DFT results

- ordered In0.5Ga0.5S0.5Se0.5, nanosheet: LAK (remark: doubtful) electron affinity (EA) 3.40 eV
- ordered In0.5Ga0.5S [R3m, rhombohedral], nanosheet, 2-layer stack: HSE06@PBE (remark: doubtful) ionization potential (IP) 6.18 eV
- rutile titanium dioxide(001) surface, 7.4 Å thick film: PET-OMat-S (machine-learned potential) surface energy per unit area 1.51 J/m² [measured: TiO2 (rutile, P42/mnm): mean surface energy = 2.2 J/m² (calorimetry)]
- orthorhombic palladium monosilicide: PBE lattice parameter along the a axis 5.616 Å, unit-cell edge length b 3.461 Å, cell parameter along the c axis 6.194 Å [measured: a = 5.599, b = 3.381, c = 6.133 Å (diffraction, on the paper's own axes)]
- AgCdSb(110) surface [F-43m, cubic], 11.6 Å thick film: PBE DOS near E_F (about ±0.2 eV) 0.366 states/eV per atom
- ordered In0.75Ga0.25As [R3m, rhombohedral], iron-on-gallium substitution, 1 out of 4: PBE lattice parameter along the a axis 4.299 Å, cell parameter along the c axis 42.04 Å, avg. dopant–NN distance (4 neighbors) 2.488 Å, change in average atomic volume -0.560 %
- ordered Hf0.25Zr0.5Ti0.25Si [Pm, monoclinic], niobium-on-zirconium substitution (site 4 of 4), 25% Nb doping: TPSS DOS near E_F (about ±0.4 eV) 0.361 states/eV per atom
- sodium sulfate-V: r2SCAN calculated energy band gap 5.94 eV
- ordered Mg0.5Cd0.5Te(11-20) surface [R3m, rhombohedral], 6.9 Å thick film: PBEsol surface energy per unit area 0.34 J/m²
- TiN (titanium nitride), lead-on-titanium substitution, 1 out of 16: PBE DOS near E_F (about ±0.4 eV) 0.391 states/eV per atom
- α-TiPd(100) surface, 11.5 Å thick film: r2SCAN (remark: doubtful: it includes the strain energy of another functional's geometry) surface energy per unit area 1.89 J/m²
- Cs2SnCl2I4 [I4/mmm, tetragonal]: PBE calculated energy band gap 0.31 eV
- Al4Sb2AsBi [I-42m, tetragonal]: PBE direction-averaged hole mass m_h (harmonic mean) 0.119 m_e, mixing energy relative to Al4Sb3Bi and Al4As3Bi in the P-4m2 structure 10.38 meV/atom
- Au (gold) [I4/mmm, tetragonal], substitutional zinc, doped at 1 in 27, biaxially strained by +1.6% in the (001) plane: PBEsol lattice parameter along the a axis 2.931 Å, cell parameter along the c axis 3.922 Å, avg. dopant–NN distance (12 neighbors) 2.848 Å, change in average atomic volume -0.973 %
- Re24Ti5 [I-43m, cubic], neutral titanium vacancy defect (next to 15 Re and 1 Ti), Re-rich limit, 29-atom supercell: PET-MAD-S 1.6 (machine-learned potential) E_f 3.14 eV
- YAuPb, (110) thin film, thickness ~10 Å, Ir replacing the outermost Au atoms: PBEsol DOS near E_F (about ±0.2 eV) 0.570 states/eV per atom
- α-platinum dioxide [P-3m1, trigonal], nanosheet, 4-layer stack: LDA electron effective mass m* 0.84 m_e
- MnCoF4, (100) thin film, thickness ≈ 10 Å, indexed as {110} in the underlying tetragonal cell, H substituted for the outermost F: r2SCAN DOS near E_F (about ±0.2 eV) 0.252 states/eV per atom, electron spin polarization in an energy window around E_F -47.81 %, maximum site-projected spin moment 4.236 μ_B
- YSn3 [Pm-3m, cubic]: optB86b-vdW mean atomic volume 25.7 Å³ per atom
- NaAgSc2Se4 [P4/mmm, tetragonal]: r2SCAN E_form -1.38 eV atom⁻¹
- ilmenite-type sodium niobate [R-3, rhombohedral], neutral sodium vacancy defect, 40-atom cell, chemical potentials of the pure elements: AM05 (remark: doubtful: it includes the strain energy of another functional's geometry) E_f 5.09 eV
- LiAgTa2Te6(010) surface [C2/m, monoclinic], 7.3 Å thick film: PBEsol average nearest-neighbour interatomic distance 2.733 Å, slab thickness between the outermost nuclei 6.007 Å, shortest interatomic distance d_min 2.622 Å
- ordered Mg0.25Cd0.75S [Pm-3m, cubic]: PET-OMat-S (machine-learned potential) mean atomic volume 20.2 Å³ per atom
- ordered Hf2Zr0.5Ti0.5N2 [Pm, monoclinic]: PW91 DOS near E_F (about ±0.4 eV) 0.448 states/eV per atom
- WMo2 [P-3m1], (11-20) surface, 4.5 Å film: PBE surface energy per unit area 2.84 J/m²
- MnS (manganese sulfide) [R-3m, rhombohedral], antimony-on-sulfur substitution, 1 out of 14: PBEsol (remark: doubtful) change in average atomic volume -0.141 %
- MnBi2Se2Te2 [P1], As substituting for Se (next to 3 Bi), 1 in 8: LDA (remark: doubtful: the moment doesn't fit the electron count, so bands are partly filled on this k-mesh) total spin magnetic moment of the cell 0.632 μ_B, maximum site-projected spin moment 4.479 μ_B
- RuCoAl2 [R-3m, rhombohedral], iron-on-cobalt substitution, 1 out of 8: r2SCAN DOS near E_F (about ±0.4 eV) 0.405 states/eV per atom, electron spin polarization in an energy window around E_F -17.96 %, total spin magnetic moment of the cell 3.168 μ_B, maximum site-projected spin moment 2.646 μ_B
- Zr2CN [P4/mmm, tetragonal]: LDA DOS near E_F (about ±0.4 eV) 0.254 states/eV per atom
- Ba-122 (Ba122), (101) surface, 11.2 Å thick film: PBE (remark: doubtful: it includes the strain energy of another functional's geometry) surface energy per unit area 1.16 J/m²
- W2MoS6 [Cm, monoclinic]: PET-MAD-S 1.6+D3(BJ) (machine-learned potential) E_form -1.03 eV atom⁻¹
- ordered Sn0.5Si0.25Ge0.25O2 [Immm, orthorhombic]: PBEsol mean atomic volume 10.4 Å³ per atom